Simulation summary

SnGeO4 in P2/c, -3.6% isotropic strain within the (100) plane by GW (G0W0@PBE) -> calculated direct gap Eg,dir 3.858 eV
Heusler TiNi2Ga in Fm-3m by r2SCAN meta-GGA -> DOS near EF (about ±0.2 eV) 0.792 states/eV per atom, ⟨vF⟩ 3.026 10⁵ m/s
tin germanide (Sn5Ge11) in Pmm2, +0.75% isotropic strain within the (010) plane by DFT (PBEsol) -> longest Sn bond length in the first coordination shell 2.667 Å, lattice strain perpendicular to the (010) planes -0.462 %
B2 LiAu by DFT (PBE) -> atomic volume 15 Å3/atom
Cs2Pb2Br3I3 in Cmmm, +0.75% isotropic strain within the (010) plane by DFT (PBEsol) -> longest Br bond length in the first coordination shell 3.013 Å, lattice strain perpendicular to the (010) planes -0.135 %
intermetallic Nb3W4Mo in Cmm2, +2% (001) biaxial strain, out-of-plane dimension fixed by DFT (PBE) -> DOS near EF (about ±0.2 eV) 0.663 states/eV per atom, strain energy per atom 21.18 meV atom⁻¹, average in-plane stress (tensile positive) 10.09 GPa
intermetallic CoCu3 in C2/m by DFT (PBEsol) -> magnetic moment per atom 0.3 μB/atom
hafnium titanium oxide (HfTi3O8) in P2/m by DFT-LDA -> minimum distance from O to its nearest neighbors 1.945 Å, longest O bond length in the first coordination shell 2.067 Å
WTaCSi in R3m by PET-OMAD-S (machine-learned potential) -> atomic volume 13 Å3/atom
lead zinc telluride (PbZnTe2) in P-4m2 by PBE+D3(BJ) (remark: doubtful: the gap is so narrow that the bands may be inverted) -> effective mass of electrons 0.23 m_e
Al8Te2Se3S3 in P3m1 by PBE+D3(BJ) -> calculated band gap Eg 0.4 eV
potassium lanthanum tin oxide (KLaSn2O6) in P4/mmm, +2% isotropic strain within the (001) plane by r2SCAN meta-GGA -> calculated band gap Eg 1.9 eV
Sn3HfTi2O9 in P4mm by RPBE -> calculated direct gap Eg,dir 1.999 eV
Na3AlCSe in Ima2, +2% (001) biaxial strain, out-of-plane dimension fixed by DFT (PBEsol) -> average distance from each atom to its closest neighbor 2.443 Å, minimum distance from Se to its nearest neighbors 2.720 Å, longest Se bond length in the first coordination shell 3.270 Å
Sn in Immm by DFT (PBE) -> ρ 7.092 g/cm3, average distance from each atom to its closest neighbor 3.321 Å, unit-cell parameter a 3.478 Å, lattice parameter b 3.876 Å, lattice constant c 4.123 Å, shortest interatomic distance involving Sn 3.321 Å; vs measured: Sn (white, I41/amd): density 7.304 g/cm³ (293.15 K)
Mg2STe in P4/mmm by r2SCAN meta-GGA (remark: doubtful) -> harmonic mean of the directional hole effective masses 0.397 m_e
indium gallium oxide (InGaO3) in C2/m, under 8 GPa by AM05 -> calculated direct gap Eg,dir 1.736 eV; vs measured: InGaO3 (β-Ga2O3 type, C2/m) at ambient pressure: band gap 3.3 eV (approximate)
hafnium zirconium sulfide (Hf3ZrS8) in C2/m, +1% uniaxial strain parallel to [001] by rev-vdW-DF2 -> harmonic mean of the directional hole effective masses 0.651 m_e, strain energy per atom 0.958 meV atom⁻¹, tension-positive uniaxial stress 1.415 GPa
magnesium antimonide (Mg3Sb2) in P-3m1, -2.25% (0001) biaxial strain, out-of-plane dimension fixed by MACE-MPA-0+D3(BJ) (machine-learned potential) -> strain energy per atom 9.038 meV atom⁻¹, average in-plane stress (tensile positive) -2.642 GPa
ZrCo2 in Fd-3m, +1.5% biaxial strain in the (001) plane by DFT (PBE) -> DOS near EF (about ±0.2 eV) 1.273 states/eV per atom
W3MoS2Se6 in P3m1, +2.4% uniaxial strain parallel to [11-20] by PBE+D3(BJ) -> unit-cell parameter a 3.252 Å, lattice constant c 25.10 Å, ρ 8.444 g/cm3, average distance from each atom to its closest neighbor 2.485 Å, minimum distance from Mo to its nearest neighbors 2.513 Å, longest Mo bond length in the first coordination shell 2.532 Å
cubic SrTiO3 in Pm-3m by GLLB-SC -> calculated band gap Eg 3.9 eV; vs measured: band gap 3.2 eV (bulk)
HfZrSi2O8 in P2 by DFT (PBE) -> ρ 5.469 g/cm3, average distance from each atom to its closest neighbor 1.834 Å, unit-cell parameter a 5.325 Å, lattice parameter b 5.384 Å, lattice constant c 5.421 Å, angle β between the conventional lattice vectors a and c 117.5 degrees
rhenium hafnium telluride (ReHfTe4) in P3m1 by r²SCAN+rVV10 (remark: doubtful: it includes the strain energy of another functional's geometry) -> E_f -0.3 eV/atom
layered LiMoO2 in R-3m by WC -> DOS near EF (about ±0.2 eV) 0.248 states/eV per atom, ⟨vF⟩ 6.746 10⁵ m/s
Ca3Hg3As2P in P-6 by PET-OMat-S (machine-learned potential) -> E_f -0.6 eV/atom
Ge4S3Se5 in C2, +2% (001) biaxial strain, out-of-plane dimension fixed by DFT-LDA -> strain energy per atom 3.871 meV atom⁻¹, average in-plane stress (tensile positive) 1.273 GPa
lead zirconium titanium oxide (Pb3Zr2TiO9) in Pm, -0.8% isotropic strain within the (010) plane by DFT (PBEsol) -> calculated direct gap Eg,dir 2.761 eV
rock-salt ScSb in Fm-3m by optB88-vdW -> incompressibility 69 GPa; vs measured: bulk modulus 58 GPa
titanium zirconium molybdenum carbide (Ti2ZrMoC4) in C2/m by PET-MAD-S 1.6 (machine-learned potential) -> atomic volume 11 Å3/atom
chalcopyrite AgInSe2 in I-42d, +1% isotropic strain within the (001) plane by DFT-LDA -> atomic volume 27 Å3/atom; vs measured: unstrained AgInSe2 (I-42d): volume 27.00 Å³/atom (diffraction)
silver copper sulfide (AgCuS) in P4/nmm, under 12 GPa by DFT (PBEsol) -> atomic volume 14 Å3/atom; vs measured: AgCuS (Pmc21) at ambient pressure: volume 17.58 Å³/atom (13 K, diffraction)